When ordered HgS$_{0.5}$Te$_{0.5}$ [P$\bar{4}$m2] (+0.5% uniaxial strain parallel to [001]) is calculated with PBEsol, the unit-cell edge length a is 4.386 angstrom, the c-axis lattice parameter is 6.215 angstrom, the density is 7.791 g/cc, the avg. NN distance r$_{NN}$ is 2.643 angstrom, the smallest first-neighbour distance of mercury is 2.595 angstrom and the maximum distance from Hg to its first-shell neighbors is 2.787 angstrom.
When cubic perovskite CsMgF$_{3}$ is calculated with PET-MAD-S 1.6 (machine-learned potential), the G$_{Hill}$ is 42.80 GPa, the modulus of elasticity (Hill average) is 107.6 GPa, the stiffness matrix element C11 is 113.9 GPa, the stiffness matrix element C12 is 53.64 GPa, the stiffness matrix element C44 is 54.17 GPa and the ν$_{H}$ is 0.257.
When ordered TlCl$_{0.5}$Br$_{0.5}$ [P4mm] (in the Cs$_{2}$ClBr lattice) is calculated with HSEsol, the computed energy gap is 3.19 eV.
When GaAlAsSb [R3m] (under biaxial strain of +2% in the (0001) plane) is calculated with LDA, the strain energy E$_{s}$ is 7.734 meV/atom and the average in-plane stress (tensile positive) is 2.454 GPa.
We ran GLLB-SC on Li$_{8}$HfO$_{6}$ [R$\bar{3}$] (+2% uniaxial strain parallel to [0001]) and found that its hole effective mass m$_{h}$* harmonically averaged over directions is 1.735 m0.
When A15 Cr3Pt [Pm-3n] (started as Pm-3n) is calculated with r2SCAN, the unit-cell edge length a is 4.630 angstrom, the density is 11.75 g/cc, the avg. NN distance r$_{NN}$ is 2.383 angstrom and the closest interatomic contact involving platinum is 2.588 angstrom. In the lab, it shows a = 4.706 Å (A15).
When a 2D sheet of ScSbSeTe$_{2}$ (in-plane ε$_{xx}$ = ε$_{yy}$ = -2.4%) is calculated with revTPSS (remark: doubtful), the ionisation energy is 5.58 eV.
We ran rigid-ion Morse (force field) on gamma-Ca$_{2}$SiO$_{4}$ (under biaxial strain of -4.5% in the (001) plane) and found that its atomic volume is 13.1 Å³ per atom. As measured, unstrained Ca2SiO4 (Pnma) has a volume of 13.81 Å³/atom (diffraction).
When Sn4Ge3Si5 [Cm] (-1% biaxial strain in the (010) plane) is calculated with revPBE, the atomic volume is 28.9 Å³ per atom.
We ran PBE on YPb$_{3}$ [Pm$\bar{3}$m] and found that its bulk elastic modulus is 49 GPa.
When InGa$_{6}$Sb$_{7}$ [R3m] (-2% uniaxial strain parallel to [11$\bar{2}$0]) is calculated with PET-OMAD-S (machine-learned potential), the atomic volume is 29.1 Å³ per atom.
We ran rigid-ion Morse (force field) on MgZn$_{2}$O$_{3}$ [Cmc2$_{1}$] (-0.8% uniaxial strain parallel to [010]) and found that its atomic volume is 11.8 Å³ per atom.
We ran PBE on ordered MnS$_{0.5}$Te$_{0.5}$ [P2$_{1}$/m] (uniaxially strained by -2.4% along [001], zero transverse strain) (remark: doubtful) and found that its electronic density of states near the Fermi level (within about 0.2 eV) is 0.117 states/eV per atom.
When WMoSe2Te2 [P21/m] (+0.75% uniaxial strain along [100]) is calculated with PBE+D3(BJ), the atomic volume is 22.6 Å³ per atom.
When NbVO4 [I41md] (-3% uniaxial strain along [001]) is calculated with PBEsol, the electronic density of states near the Fermi level (within about 0.4 eV) is 0.400 states/eV per atom, the spin polarization near E$_{F}$ is 57.53 %, the highest spin moment of any atom is 1.217 Bohr magnetons, the strain energy E$_{s}$ is 8.918 meV/atom and the uniaxial normal stress (compression negative) is -8.603 GPa.
We ran HSE03 on LiCdCoF$_{6}$ [P$\bar{3}$1c] (spin-restricted) (remark: doubtful: it includes the strain energy of another functional's geometry) and found that its energy relative to the ferromagnetically initialized state is 123.1 meV per Co atom.